Ag2TaNbO6 in R3 / LDA / calculated smallest direct gap 1.932 eV
Ga3AlO6 in R3, rhombohedral, (0001) in-plane biaxial strain of +1.6%, no out-of-plane cell relaxation / HSE06@PBE / calculated band gap 4.8 eV [measured: Al0.5Ga1.5O3 (alloy, monoclinic beta, C2/m): band gap = 5.15 eV (film, XPS energy loss onset)]
C2Si in P3m1, -2.4% biaxial strain in the (0001) plane / HSE06@PBE / calculated band gap 1.9 eV
VW3Si8 in Immm, orthorhombic / BLYP / calculated band gap 0.0 eV
In2Ga2AsBi3 in R3m, rhombohedral / PBE+D3(BJ) (remark: without LO-TO splitting) / highest zone-center phonon 223 cm-1
InMn2AlSn2 in P4mm, tetragonal, AFM, alternating (001) planes / LDA / volume 18 Å³/atom
cubic RbPbBr3 in Pm-3m, cubic / PBE / volume 43 Å³/atom
Sn7Ge in P-43m / PBE / bulk modulus 39 GPa
MnVS4 in Cmmm, orthorhombic / LDA / magnetic moment 0.2 μB/atom
Hf2ZrCN2 in P3m1 / LDA / calculated band gap 0.0 eV
tetragonal SrZrO3 / PBEsol / formation energy -3.4 eV/atom [measured: SrZrO3 (Pnma): formation enthalpy = -1767.3 kJ/mol, or -3.6634 eV/atom (298 K)]
GeS in P63/mmc, hexagonal / MACE-MPA-0 (machine-learned potential) (remark: doubtful: it includes the strain energy of another functional's geometry) / formation energy -0.1 eV/atom [measured: GeS (orthorhombic, Pnma): formation enthalpy = -69 kJ/mol]
ZrVSe4 in Pc, monoclinic / LDA / density of states within about 0.4 eV of the Fermi level 0.386 states/eV per atom / spin polarisation near the Fermi level 69.87 % / largest spin moment on one atom 1.465 μB
Mg2SiSe6S, two-dimensional crystal, biaxial strain ε_∥ = -0.75% / HSE06 (remark: doubtful: the cells may differ in a second way, such as a distortion that only some of them made, so their differences needn't come from the stated change) / ionization potential 6.5 eV
RbAu in Pm-3m, cubic, at the lattice parameters of CsAu / PBE / mean distance to the nearest neighbour 3.794 Å / mean distance from the Rb site to its 8 nearest neighbours 3.794 Å
ZnSnPSb in I212121, orthorhombic, at the lattice parameters of ZnSnPAs / r2SCAN / calculated band gap 0.4 eV